DFT results

r2SCAN run on LaYCrN4 in Cmcm finished: volume = 14.6 Å³ per atom
PBE run on Cs3Sb in P6_3/mmc finished: volume = 57.8 Å³ per atom
rev-vdW-DF2 run on RbAsSeS in Cm finished: volume = 30.5 Å³ per atom
r2SCAN+U run on Bi2MnO6 in P4_2/mnm finished: volume = 13.0 Å³ per atom
r2SCAN run on SiHS in R-3 finished: volume = 20.2 Å³ per atom
PBE run on La5Pb3N in I4/mcm finished: volume = 32.2 Å³ per atom
r2SCAN+rVV10 run on LaHTe in P-6m2 finished: volume = 22.8 Å³ per atom
r2SCAN run on Li11Bi2I5 in R3m finished: volume = 28.6 Å³ per atom
r2SCAN run on Mg2NiIr in Fm-3m finished: volume = 14.2 Å³ per atom
PBE run on ZnAl2S4 in I-4 finished: volume = 21.4 Å³ per atom [experimental value: ZnAl2S4 (Fd-3m): volume 17.88 Å³/atom (diffraction)]
r2SCAN run on α-Ca2SiO4 in P-3m1 finished: volume = 12.9 Å³ per atom [experimental value: Ca2SiO4 (P21/c): volume 12.36 Å³/atom (diffraction)]
r2SCAN run on GdReO4Br2 in I-4m2 finished: volume = 22.9 Å³ per atom